First-principles data

Within DFT (r2SCAN), KTl3PbS3 in No. 9 is found to have a calculated minimum direct band gap of 1.13 eV.

CoSe2Cl2 in No. 10 was studied in HSE06+D3, where its calculated band gap equals 0.0 eV.

InBF4 in No. 62 was studied in DFT (r2SCAN), where its net magnetic moment μ equals 0.0 μ_B/atom.

TaSeI in No. 186 was studied in r²SCAN+rVV10, where its ρ equals 8.80 g/cm³, its energy relative to competing phases equals 129 meV per atom and its atomization energy per atom equals 4.80 eV atom⁻¹.

Within r²SCAN+rVV10, HfSe3 in No. 11 is found to have a hole effective mass in the lightest direction of 0.30 mₑ, a hole effective mass in the heaviest direction of 3.41 mₑ, a density of states effective mass of holes m_dh of 1.75 mₑ, a separation ΔE between the top valence band and the next lower band at the hole band edge of 0.30 eV, a minimum VB1–VB2 splitting over states near the VBM of 0.00 eV and an energy separation between the VBM and the opposite-spin valence band edge of 0.00 eV. In experiments on it, the hole mass is 1.17 m_e (along a, nano-ARPES).

LuTeCl in P21/m was studied in DFT-PBE, where its formation energy per atom equals -1.7 eV atom⁻¹.

CaMgIn6 in No. 225 (wavelength: 532, thickness: 10) was studied in DFT-PBEsol, where its chroma C* equals 3, its flat-surface absorptance averaged over the solar spectrum equals 13 %, its T_vis (daylight, 10 nm thick film) equals 22 %, its hyperbolic window width ΔE equals 0.00 eV and its difference in reflectivity between polarization directions at a wavelength of 532 nm equals 0 points.

Within hybrid DFT (HSE06), K2BaPb in No. 194 is found to have a calculated band gap of 0.0 eV.